Computed values

compound, symmetry, case, functional, remark, calculated max. energy gap near EF [eV], calculated energy of the lowest unoccupied state relative to the highest occupied state [eV], measured
Zn2SeS, P3m1, "neutral S vacancy (site 2 of 2), 32-atom cell", GGA-PBEsol, -, 1.490, 1.490, -
HfTiZr₂Si₄O₁₆, "C2, monoclinic", -, PW91, -, 2.427, 2.427, -
1T-HfS₂, -, "V_{Hf}[0], (0001)-oriented, in-plane biaxial strain of -3%, supercell size 27 atoms", vdW-DF2, "doubtful: the cell, or its vacuum, may be too small for this result", 0.807, 0.807, "undoped HfS2 (1T, CdI2-type, P-3m1): band gap 1.99 eV (300 K, optical absorption)"
Hg₂Zn₃S₅, "Cm, monoclinic", "P_{S} (site 2 of 5), 1 out of 15", r2SCAN+D4, -, 0.765, 0.000, -